TiCrCN [No. 123]; LDA (remark: not the ground state); lattice constant a: 2.943 Å; lattice constant c: 4.054 Å; density: 5.954 g/cm³; mean distance to the nearest neighbour: 2.027 Å; shortest distance from C to its first shell of neighbours: 2.027 Å; longest distance from C to its first shell of neighbours: 2.081 Å
ordered W$_{0.75}$Mo$_{0.25}$Te$_{2}$ [No. 6]; PBE+D3(BJ); lattice constant a: 6.279 Å; lattice constant b: 3.487 Å; lattice constant c: 13.48 Å; density: 9.385 g/cm³; mean distance to the nearest neighbour: 2.743 Å; β of the conventional cell: 90.28 °
ordered WS$_{0.5}$Se$_{1.5}$ [No. 156], under uniaxial strain of -1% in the [1$\bar{1}$00] direction; PBE+D3(BJ); lattice constant a: 3.225 Å; lattice constant c: 12.64 Å; density: 9.231 g/cm³; mean distance to the nearest neighbour: 2.487 Å; shortest distance from S to its first shell of neighbours: 2.411 Å; longest distance from S to its first shell of neighbours: 2.419 Å
MgGeO$_{3}$ [No. 140], at p = 10 GPa; GGA-PBE; lattice constant a: 5.083 Å; lattice constant c: 7.309 Å; density: 5.098 g/cm³; mean distance to the nearest neighbour: 1.925 Å; shortest distance from Mg to its first shell of neighbours: 2.201 Å; longest distance from Mg to its first shell of neighbours: 2.201 Å; vs expt.: MgGeO3 (ilmenite, R-3) at ambient pressure: density 4.97 g/cm³
MnIrBa$_{2}$O$_{6}$ [No. 139]; PBE+U; lattice constant a: 5.872 Å; lattice constant c: 8.149 Å
SnGeO2 [P4/nmm]; rVV10; lattice constant a: 3.778 Å; lattice constant c: 9.430 Å; density: 5.511 g/cm³; mean distance to the nearest neighbour: 2.188 Å
MgCo3Ni3Sn6 [Cmm2], +0.8% biaxial strain in the (001) plane; GGA-PBEsol; lattice constant a: 5.339 Å; lattice constant b: 9.233 Å; lattice constant c: 8.411 Å; density: 8.726 g/cm³; mean distance to the nearest neighbour: 2.634 Å; shortest distance from Ni to its first shell of neighbours: 2.593 Å
Co$_{9}$Cr$_{3}$Sc$_{2}$As$_{7}$ [No. 174]; GGA-PBE; lattice constant a: 9.457 Å; lattice constant c: 3.666 Å
PtPd$_{3}$Ge$_{2}$Si$_{2}$ [No. 6], under uniaxial strain of +0.5% in the [100] direction; GGA-PBEsol; lattice constant a: 5.703 Å; lattice constant b: 3.529 Å; lattice constant c: 6.092 Å; density: 9.693 g/cm³; mean distance to the nearest neighbour: 2.458 Å; shortest distance from Ge to its first shell of neighbours: 2.481 Å
Fe6InGe6 [P6/mmm]; GGA-PBE; lattice constant a: 5.123 Å; lattice constant c: 8.165 Å
FeMo$_{3}$N$_{4}$ [No. 10]; GGA-PBE; lattice constant a: 4.943 Å; lattice constant b: 2.844 Å; lattice constant c: 5.589 Å; density: 8.448 g/cm³; mean distance to the nearest neighbour: 2.131 Å; β of the conventional cell: 90.99 °
CsSbP2O8 [P-3], -1.6% uniaxial strain along [0001]; GGA-PBEsol; lattice constant a: 4.867 Å; lattice constant c: 9.061 Å; density: 3.973 g/cm³; mean distance to the nearest neighbour: 1.704 Å; shortest distance from Cs to its first shell of neighbours: 3.095 Å; longest distance from Cs to its first shell of neighbours: 3.095 Å; vs expt.: unstrained CsSbP2O8 (P-3): a = 4.825, c = 9.226 Å (293 K, diffraction)